First-principles data

At the Boltzmann equation in PET-OMat, on a structure that the potential relaxed and DFT didn't level, CuRhO2 in R-3m, #166 (temperature: 300) shows a MLIP-BTE fraction of phonon thermal conductivity arising from intermode tunneling at 300 K of 0.38 %, a relative weight of the four-phonon channel in the scattering of phonons that carry heat, from MLIP-based Boltzmann transport at 300 K of 26.3 %, a mean free path above which phonons carry half of the heat at 300 K (Boltzmann transport, machine-learned potential) of 35.3 nm, a κL along a at 300 K (MLIP, BTE) of 28.06 W/m·K, a κ_lat along the b axis at 300 K from the phonon Boltzmann equation with a machine-learned potential of 28.06 W/m·K and a c-axis κ_lat at 300 K from Boltzmann transport with a machine-learned force field of 26.46 W/m·K. According to Boltzmann equation in PET-MAD, on a structure that the potential relaxed and DFT didn't, Cs3InSb2 in Ibam, #72 (temperature: 300) has a MLIP-BTE fraction of phonon thermal conductivity arising from intermode tunneling at 300 K of 17.00 %, a relative weight of the four-phonon channel in the scattering of phonons that carry heat, from MLIP-based Boltzmann transport at 300 K of 15.0 %, a mean free path above which phonons carry half of the heat at 300 K (Boltzmann transport, machine-learned potential) of 8.1 nm, a κL along a at 300 K (MLIP, BTE) of 0.37 W/m·K, a κ_lat along the b axis at 300 K from the phonon Boltzmann equation with a machine-learned potential of 0.27 W/m·K and a c-axis κ_lat at 300 K from Boltzmann transport with a machine-learned force field of 0.53 W/m·K. At the Boltzmann equation in PET-MAD, on a structure that the potential relaxed and DFT didn't level, AgBe2AlO4 in R-3m, #166 (temperature: 300) shows a MLIP-BTE fraction of phonon thermal conductivity arising from intermode tunneling at 300 K of 0.52 %, a relative weight of the four-phonon channel in the scattering of phonons that carry heat, from MLIP-based Boltzmann transport at 300 K of 5.5 %, a mean free path above which phonons carry half of the heat at 300 K (Boltzmann transport, machine-learned potential) of 40.5 nm, a κL along a at 300 K (MLIP, BTE) of 86.49 W/m·K, a κ_lat along the b axis at 300 K from the phonon Boltzmann equation with a machine-learned potential of 86.49 W/m·K and a c-axis κ_lat at 300 K from Boltzmann transport with a machine-learned force field of 19.47 W/m·K. According to Boltzmann equation in PET-MAD, on a structure that the potential relaxed and DFT didn't, ZnGa2GeN4 in I-4, #82 (temperature: 300) has a MLIP-BTE fraction of phonon thermal conductivity arising from intermode tunneling at 300 K of 0.20 %, a relative weight of the four-phonon channel in the scattering of phonons that carry heat, from MLIP-based Boltzmann transport at 300 K of 3.5 %, a mean free path above which phonons carry half of the heat at 300 K (Boltzmann transport, machine-learned potential) of 296.4 nm, a κL along a at 300 K (MLIP, BTE) of 86.48 W/m·K, a κ_lat along the b axis at 300 K from the phonon Boltzmann equation with a machine-learned potential of 86.48 W/m·K and a c-axis κ_lat at 300 K from Boltzmann transport with a machine-learned force field of 83.73 W/m·K. According to Boltzmann equation in PET-MAD, on a structure that the potential relaxed and DFT didn't, TlCuO in P21/c, #14 (temperature: 300) has a MLIP-BTE fraction of phonon thermal conductivity arising from intermode tunneling at 300 K of 35.57 %, a relative weight of the four-phonon channel in the scattering of phonons that carry heat, from MLIP-based Boltzmann transport at 300 K of 14.7 %, a mean free path above which phonons carry half of the heat at 300 K (Boltzmann transport, machine-learned potential) of 5.0 nm, a κL along a at 300 K (MLIP, BTE) of 0.45 W/m·K, a κ_lat along the b axis at 300 K from the phonon Boltzmann equation with a machine-learned potential of 0.43 W/m·K and a c-axis κ_lat at 300 K from Boltzmann transport with a machine-learned force field of 0.43 W/m·K. According to Boltzmann equation in PET-MAD, on a structure that the potential relaxed and DFT didn't, KNa2Ba4Os2H15 in P-3m1 (temperature: 300) has a MLIP-BTE fraction of phonon thermal conductivity arising from intermode tunneling at 300 K of 7.20 %, a relative weight of the four-phonon channel in the scattering of phonons that carry heat, from MLIP-based Boltzmann transport at 300 K of 7.5 %, a mean free path above which phonons carry half of the heat at 300 K (Boltzmann transport, machine-learned potential) of 21.8 nm, a κL along a at 300 K (MLIP, BTE) of 3.28 W/m·K, a κ_lat along the b axis at 300 K from the phonon Boltzmann equation with a machine-learned potential of 3.28 W/m·K and a c-axis κ_lat at 300 K from Boltzmann transport with a machine-learned force field of 1.80 W/m·K. According to Boltzmann equation in PET-MAD, on a structure that the potential relaxed and DFT didn't, HgIn2Te4 in I-4, #82 (temperature: 300) has a MLIP-BTE fraction of phonon thermal conductivity arising from intermode tunneling at 300 K of 2.35 %, a relative weight of the four-phonon channel in the scattering of phonons that carry heat, from MLIP-based Boltzmann transport at 300 K of 16.8 %, a mean free path above which phonons carry half of the heat at 300 K (Boltzmann transport, machine-learned potential) of 57.8 nm, a κL along a at 300 K (MLIP, BTE) of 1.66 W/m·K, a κ_lat along the b axis at 300 K from the phonon Boltzmann equation with a machine-learned potential of 1.66 W/m·K and a c-axis κ_lat at 300 K from Boltzmann transport with a machine-learned force field of 1.62 W/m·K. According to Boltzmann equation in PET-MAD, on a structure that the potential relaxed and DFT didn't, BeAl2GeN4 in Pmn21 (temperature: 300) has a MLIP-BTE fraction of phonon thermal conductivity arising from intermode tunneling at 300 K of 0.25 %, a relative weight of the four-phonon channel in the scattering of phonons that carry heat, from MLIP-based Boltzmann transport at 300 K of 1.3 %, a mean free path above which phonons carry half of the heat at 300 K (Boltzmann transport, machine-learned potential) of 234.6 nm, a κL along a at 300 K (MLIP, BTE) of 75.74 W/m·K, a κ_lat along the b axis at 300 K from the phonon Boltzmann equation with a machine-learned potential of 73.62 W/m·K and a c-axis κ_lat at 300 K from Boltzmann transport with a machine-learned force field of 64.44 W/m·K. According to Boltzmann equation in PET-MAD, on a structure that the potential relaxed and DFT didn't, CoSc3O6 in R-3, #148 (temperature: 300) has a MLIP-BTE fraction of phonon thermal conductivity arising from intermode tunneling at 300 K of 4.41 %, a relative weight of the four-phonon channel in the scattering of phonons that carry heat, from MLIP-based Boltzmann transport at 300 K of 2.6 %, a mean free path above which phonons carry half of the heat at 300 K (Boltzmann transport, machine-learned potential) of 64.1 nm, a κL along a at 300 K (MLIP, BTE) of 17.73 W/m·K, a κ_lat along the b axis at 300 K from the phonon Boltzmann equation with a machine-learned potential of 17.73 W/m·K and a c-axis κ_lat at 300 K from Boltzmann transport with a machine-learned force field of 15.88 W/m·K. At the Boltzmann equation in PET-MAD, on a structure that the potential relaxed and DFT didn't level, YNiSb in P63mc, #186 (temperature: 300) shows a MLIP-BTE fraction of phonon thermal conductivity arising from intermode tunneling at 300 K of 5.31 %, a relative weight of the four-phonon channel in the scattering of phonons that carry heat, from MLIP-based Boltzmann transport at 300 K of 8.3 %, a mean free path above which phonons carry half of the heat at 300 K (Boltzmann transport, machine-learned potential) of 13.9 nm, a κL along a at 300 K (MLIP, BTE) of 3.57 W/m·K, a κ_lat along the b axis at 300 K from the phonon Boltzmann equation with a machine-learned potential of 3.57 W/m·K and a c-axis κ_lat at 300 K from Boltzmann transport with a machine-learned force field of 3.16 W/m·K. Measurements on YNiSb (F-43m) find a thermal conductivity of 2.3 W/(m K) (300 K, lattice part). According to Boltzmann equation in PET-MAD, on a structure that the potential relaxed and DFT didn't, KAl2SnBi3 in R3m, #160 (temperature: 300) has a MLIP-BTE fraction of phonon thermal conductivity arising from intermode tunneling at 300 K of 1.88 %, a relative weight of the four-phonon channel in the scattering of phonons that carry heat, from MLIP-based Boltzmann transport at 300 K of 14.5 %, a mean free path above which phonons carry half of the heat at 300 K (Boltzmann transport, machine-learned potential) of 31.7 nm, a κL along a at 300 K (MLIP, BTE) of 3.61 W/m·K, a κ_lat along the b axis at 300 K from the phonon Boltzmann equation with a machine-learned potential of 3.61 W/m·K and a c-axis κ_lat at 300 K from Boltzmann transport with a machine-learned force field of 1.14 W/m·K. At the Boltzmann equation in PET-MAD, on a structure that the potential relaxed and DFT didn't level, YNb3O6 in P-62m, #189 (temperature: 300) shows a MLIP-BTE fraction of phonon thermal conductivity arising from intermode tunneling at 300 K of 0.65 %, a relative weight of the four-phonon channel in the scattering of phonons that carry heat, from MLIP-based Boltzmann transport at 300 K of 3.1 %, a mean free path above which phonons carry half of the heat at 300 K (Boltzmann transport, machine-learned potential) of 65.1 nm, a κL along a at 300 K (MLIP, BTE) of 36.36 W/m·K, a κ_lat along the b axis at 300 K from the phonon Boltzmann equation with a machine-learned potential of 36.36 W/m·K and a c-axis κ_lat at 300 K from Boltzmann transport with a machine-learned force field of 16.81 W/m·K. According to Boltzmann equation in PET-MAD, on a structure that the potential relaxed and DFT didn't, PbSnO3 in P63mc, #186 (temperature: 300) has a MLIP-BTE fraction of phonon thermal conductivity arising from intermode tunneling at 300 K of 3.30 %, a relative weight of the four-phonon channel in the scattering of phonons that carry heat, from MLIP-based Boltzmann transport at 300 K of 8.2 %, a mean free path above which phonons carry half of the heat at 300 K (Boltzmann transport, machine-learned potential) of 37.7 nm, a κL along a at 300 K (MLIP, BTE) of 2.69 W/m·K, a κ_lat along the b axis at 300 K from the phonon Boltzmann equation with a machine-learned potential of 2.69 W/m·K and a c-axis κ_lat at 300 K from Boltzmann transport with a machine-learned force field of 11.77 W/m·K. At the Boltzmann equation in PET-MAD, on a structure that the potential relaxed and DFT didn't level, OsS2 in Pa-3, #205 (temperature: 300) shows a MLIP-BTE fraction of phonon thermal conductivity arising from intermode tunneling at 300 K of 0.71 %, a relative weight of the four-phonon channel in the scattering of phonons that carry heat, from MLIP-based Boltzmann transport at 300 K of 6.8 %, a mean free path above which phonons carry half of the heat at 300 K (Boltzmann transport, machine-learned potential) of 97.0 nm, a κL along a at 300 K (MLIP, BTE) of 31.65 W/m·K, a κ_lat along the b axis at 300 K from the phonon Boltzmann equation with a machine-learned potential of 31.65 W/m·K and a c-axis κ_lat at 300 K from Boltzmann transport with a machine-learned force field of 31.65 W/m·K. At the Boltzmann equation in PET-MAD, on a structure that the potential relaxed and DFT didn't level, Y2GeO5 in P21/m, #11 (temperature: 300) shows a MLIP-BTE fraction of phonon thermal conductivity arising from intermode tunneling at 300 K of 5.22 %, a relative weight of the four-phonon channel in the scattering of phonons that carry heat, from MLIP-based Boltzmann transport at 300 K of 3.1 %, a mean free path above which phonons carry half of the heat at 300 K (Boltzmann transport, machine-learned potential) of 49.2 nm, a κL along a at 300 K (MLIP, BTE) of 10.08 W/m·K, a κ_lat along the b axis at 300 K from the phonon Boltzmann equation with a machine-learned potential of 10.05 W/m·K and a c-axis κ_lat at 300 K from Boltzmann transport with a machine-learned force field of 7.67 W/m·K. At the Boltzmann equation in PET-MAD, on a structure that the potential relaxed and DFT didn't level, AgSbTe2 in P-421m (temperature: 300) shows a MLIP-BTE fraction of phonon thermal conductivity arising from intermode tunneling at 300 K of 18.54 %, a relative weight of the four-phonon channel in the scattering of phonons that carry heat, from MLIP-based Boltzmann transport at 300 K of 11.5 %, a mean free path above which phonons carry half of the heat at 300 K (Boltzmann transport, machine-learned potential) of 14.3 nm, a κL along a at 300 K (MLIP, BTE) of 1.04 W/m·K, a κ_lat along the b axis at 300 K from the phonon Boltzmann equation with a machine-learned potential of 1.04 W/m·K and a c-axis κ_lat at 300 K from Boltzmann transport with a machine-learned force field of 0.44 W/m·K. As measured, AgSbTe2 (Fm-3m) has a thermal conductivity of 0.006 W/(cm K), or 0.6 W/(m K) (298 K, lattice part). As measured, AgSbTe2 (rock-salt, disordered Ag/Sb, Fm-3m) has a thermal conductivity of 0.63 W/(m K).